Al4InAs4Sb [R3m], +1% biaxial strain in the (0001) plane
functional: GGA-PBEsol
volume: 26 A^3/atom

strontium iron niobate [C2/m], +1.2% uniaxial strain along [010]
functional: SevenNet-0 (machine-learned potential)
remark: not the ground state
volume: 13 A^3/atom

NiAs-type AlAs [P63/mmc], +2% uniaxial strain along [0001]
functional: OFR2
volume: 18 A^3/atom
measured: unstrained AlAs (F-43m): volume 22.67 Å³/atom (diffraction)

Sn4CuLiTiHf [Pmm2]
functional: r2SCAN meta-GGA
volume: 19 A^3/atom

Pb3BeS4 [P-43m]
functional: r2SCAN meta-GGA
volume: 29 A^3/atom

triiron tetraselenide [Fd-3m]
functional: SevenNet-0 (machine-learned potential)
remark: not the ground state
volume: 18 A^3/atom
measured: Fe3Se4 (C2/m): volume 17.70 Å³/atom (diffraction)

KAlSe2 [I4/mcm], +1.2% biaxial strain in the (001) plane
functional: GGA-PBEsol
volume: 26 A^3/atom

Sn2Zn2Sr [P21/m]
functional: PET-OMat-S (machine-learned potential)
volume: 25 A^3/atom

TaPtNi2 [P4/mmm]
functional: r2SCAN meta-GGA
volume: 13 A^3/atom

InLaBi2O6 [R3]
functional: vdW-DF3-opt2
volume: 16 A^3/atom

cadmium monoxide [Fm-3m], +1% biaxial strain in the (001) plane
functional: GGA-PBEsol
volume: 13 A^3/atom
measured: unstrained CdO (Fm-3m): volume 12.95 Å³/atom (diffraction)

Ge2SeTe [Cm], +1.5% biaxial strain in the (001) plane
functional: GGA-PBEsol
volume: 24 A^3/atom